DFT results

Crystal & Symmetry & System & Functional & Result & experimental value \\
\hline
TiMoTc & Cmcm & - & r2SCAN+rVV10 & mean atomic volume 15.0 A^3/atom & - \\
TlAu31S16 & R-3m & - & B3LYP & heat of formation -0.28 eV per atom & - \\
BaZnO2 & P3121 & - & DD-RSH-CAM & bandgap calculated with the DD-RSH-CAM functional 5.44 eV & - \\
Sc3Sb2Se & P-3m1 & (01-12) facet & RPBE & RPBE-calculated hydrogen adsorption energy ΔE_H* 0.43 eV; RPBE-calculated nitrogen adsorption energy ΔE_N* 0.42 eV; hydrogen adsorption energy minus nitrogen adsorption energy calculated with the RPBE functional 0.01 eV & - \\
Ta2TcOs & Fm-3m & (110) surface & DFT (r2SCAN) & surface energy γ 2.67 J m-2 & - \\
Ru15B24P & P3m1 & - & DFT (r2SCAN) & mean atomic volume 9.4 A^3/atom & - \\
ordered ZnTe0.8Se0.2 & P3m1 & Li_Zn center & r2SCAN+rVV10, against HSE06's band edges & depth of the donor charge transition level from the CBM 1.47 eV & - \\
Ba4Ir2O9 & P321 & - & DFT (r2SCAN) & modulus of rigidity 34 GPa; E 90 GPa & - \\
AlSiCN & P3m1 & - & a learned potential, quasi-harmonic to first order, on a structure that the potential relaxed and DFT didn't & orientationally averaged coefficient of linear thermal expansion α at 300 K from a machine-learned interatomic potential 2.7 ppm/°C; mean linear thermal expansion coefficient from 300 to 1000 K predicted by a machine-learning potential 4.5 ppm/°C; MLIP-predicted mode-averaged Gruneisen parameter at T = 300 K 0.75; αV KT (300 K, ML potential) 1.69 MPa/K; linear thermal expansion coefficient along the a axis at 300 K from a machine-learning potential 2.7 ppm/°C; linear thermal expansivity parallel to b at T = 300 K (machine-learned force field) 2.7 ppm/°C & - \\
Y2Co & C2/m & - & DFT (r2SCAN) & highest magnetic moment on any atom 1.31 μ_B; μ_0M_s 0.00 T; Fermi-level spin polarization magnitude 0.00 %; energy of the lowest non-ferromagnetic order relative to the ferromagnetic state -34 meV per magnetic atom & - \\
MgHfO3 & R-3 & - & DD-r2SCANH with spin-orbit coupling & calculated band gap Eg 8.06 eV & - \\
wollastonite (CaSiO3) & P-1 & - & DFT (r2SCAN) & heat of formation -3.28 eV per atom & formation enthalpy = -1635 kJ/mol (298 K, Kubaschewski's thermochemical tables) \\
Pd4SiAs & Pnma & - & hybrid DFT (HSE06) & calculated band gap Eg 0.00 eV & - \\
WMnPt6 & P4/mmm & V_Pt⁰ center, Pt-rich & DFT (r2SCAN) & energy of formation 1.38 eV & - \\
Mg(OH)F & Pnma & - & DFT (r2SCAN) & magnetization M 0.00 μB/atom & - \\
ordered In2Se2.5S0.5 & P1 & - & DFT (r2SCAN) & magnetization M 0.00 μB/atom & - \\